Computed values

According to a Pourbaix diagram (r²SCAN+rVV10, with tabulated energies of ions and oxides), strontium aluminum antimonide (Sr₃AlSb₃) (space group Cmce, orthorhombic) (pH: 7) has a ΔG_pbx (pH 7, 1.23 V) of 5.50 eV/atom, a mole fraction of constituent elements other than O and H leached or evolved as gas at 1.23 V, pH 7 of 71 % and a volume of oxygen-bearing solid decomposition products relative to the original volume at 1.23 V and pH 7 of 0.3. According to a Pourbaix diagram (r²SCAN, with tabulated energies of ions and oxides), the Fe-Co compound FeCo₂ (space group I4/mmm, tetragonal) (pH: 7) has a ΔG_pbx (pH 7, 1.23 V) of 3.00 eV/atom, a mole fraction of constituent elements other than O and H leached or evolved as gas at 1.23 V, pH 7 of 0.00 % and a volume of oxygen-bearing solid decomposition products relative to the original volume at 1.23 V and pH 7 of 2.5. At the a Pourbaix diagram (r²SCAN, with tabulated energies of ions and oxides) level, cesium iridium oxide (Cs₄IrO₄) (space group C2/m, monoclinic) (pH: 7) shows a ΔG_pbx (pH 7, 1.23 V) of 0.87 eV/atom, a mole fraction of constituent elements other than O and H leached or evolved as gas at 1.23 V, pH 7 of 80 % and a volume of oxygen-bearing solid decomposition products relative to the original volume at 1.23 V and pH 7 of 0.1. According to a Pourbaix diagram (r²SCAN, with tabulated energies of ions and oxides), the Ni-Ta-Al compound Ni₂TaAl (space group Fm3̄m, cubic) (pH: 7) has a ΔG_pbx (pH 7, 1.23 V) of 5.32 eV/atom, a mole fraction of constituent elements other than O and H leached or evolved as gas at 1.23 V, pH 7 of 50 % and a volume of oxygen-bearing solid decomposition products relative to the original volume at 1.23 V and pH 7 of 1.1. At the a Pourbaix diagram (r²SCAN, with tabulated energies of ions and oxides) level, Sc4CoRu (space group I422) (pH: 7) shows a ΔG_pbx (pH 7, 1.23 V) of 6.91 eV/atom, a mole fraction of constituent elements other than O and H leached or evolved as gas at 1.23 V, pH 7 of 0.00 % and a volume of oxygen-bearing solid decomposition products relative to the original volume at 1.23 V and pH 7 of 1.6.